DFT results

Crystal	Space group	System	Functional	Remark	Result	observed
α-NiS	P63/mmc	-	WC	doubtful	average Fermi velocity 3.517 10⁵ m/s	-
rock-salt ZnO	Fm-3m	(110) surface, 13.8 Å film	PBE+D3	-	electron work function 5.20 eV	ZnO (phase not stated): work function = 4.4 eV (powder, before Cs deposition)
ZnTi4As4Se	I4/mmm	-	rev-vdW-DF2	doubtful: it includes the strain energy of another functional's geometry	ΔEf -0.49 eV per atom	-
Sb2Te3	-	sheet	PBEsol+D3(BJ)	-	E_vac − E_VBM 4.84 eV	-
IrO2	P4_2/mnm	Rh atom occupying an Ir lattice site, substitution level 1/8	PET-OMat-S (machine-learned potential)	-	substitution energy -0.33 eV	-
TaNbO5	Cm	neutral missing Ta atom, 28-atom supercell	r2SCAN	doubtful: the moment doesn't fit the electron count, so bands are partly filled on this k-mesh	net μ_spin per cell 3.782 Bohr magnetons; maximum spin magnetic moment on a single atom 0.838 Bohr magnetons	-
TiO2(B)	C2/m	(100)-oriented surface, 11.7 Å thick	MACE-MPA-0 (machine-learned potential)	-	E_surf 0.66 J/m2	TiO2 (rutile, P42/mnm): mean surface energy = 2.2 J/m² (surface enthalpy)
TaMo2CrN4	P-6m2	-	PBEsol	-	DOS within ~0.4 eV of EF 0.472 states/eV per atom	-
baddeleyite-type TaNO(010) slab	-	10.1 Å thick	PBEsol	-	computed Eg (direct) 0.651 eV	bulk TaNO (P21/c): smallest direct gap = 2.67 eV (powder, optical)
Cu3NbSe4	P-42m	under -3% of biaxial strain in the (001) plane (on the ordered crystal's own axes)	PBEsol	-	a-axis length 5.426 Å; unit-cell edge length c 5.674 Å	-
Sr2ZrTiO6	P4/mmm	-	MACE-MPA-0 (machine-learned potential)	-	V/N 13.5 Å3/atom	-
BaHfO2	R3m	(11-20) surface, 7.3 Å film	PBE	-	electron work function 2.26 eV	-
Pb2Si3C5	C2	neutral missing C atom (site 3 of 3), 30-atom supercell, elemental reference states	AM05	doubtful: it includes the strain energy of another functional's geometry	E_form 1.00 eV	-
Ti3NbN4	Cmmm	-	PET-OMAD-S (machine-learned potential)	-	ΔEf -1.77 eV per atom	-
TaSnSe2S2	Pm	2D sheet, 2 layers thick	PBE+D3(BJ)	doubtful	electron work function 5.29 eV	-
Ag3PS4(100) slab	Pmn2_1	11.3 Å thick	LAK	-	E_vac − E_VBM 5.91 eV	-
trigonal Te	P3121	(0001) surface, 6.0 Å film	rSCAN	-	E_vac − E_VBM 5.86 eV	Te (P3121): ionisation energy = 4.9 eV (photoemission threshold)
SrCuO2	Cmcm	(001) surface, 8.0 Å film	MACE-MPA-0 (machine-learned potential)	-	E_surf 0.77 J/m2	-
Sc2AlGa3	R-3m	-	PBEsol	-	density 5.297 g/cm^3; ⟨dNN⟩ 2.752 Å; a-axis length 5.279 Å; unit-cell edge length c 12.70 Å; Al–neighbour distance averaged over the 6 closest atoms 2.609 Å; Ga–neighbour distance averaged over the 6 closest atoms 2.629 Å	-
SnWO5	Cm	In atom occupying a Sn lattice site (site 2 of 3), substitution level 1/6	r2SCAN	-	net μ_spin per cell 1 Bohr magnetons; maximum spin magnetic moment on a single atom 0.827 Bohr magnetons	-
Si5C4Ge	Cm	neutral missing Si atom (next to 2 C), 30-atom supercell, elemental reference states	r2SCAN+SOC	doubtful: it includes the strain energy of another functional's geometry	E_form 0.78 eV	-
r-BN	R3m	neutral O interstitial, 50-atom cell	r2SCAN+rVV10	-	max. displacement of host atoms 0.235 Å	-
rocksalt NaBr(110) slab	-	8.4 Å thick	LDA	-	computed E_gap 3.62 eV	bulk NaBr (rock-salt, Fm-3m): band gap = 7.5 eV (approximate)
CeLaTe6	Amm2	2D sheet, 1 ML	PBE+D3(BJ)	doubtful	DOS within ~0.2 eV of EF 0.707 states/eV per atom; spin polarisation in the vicinity of the Fermi level 56.36 %	-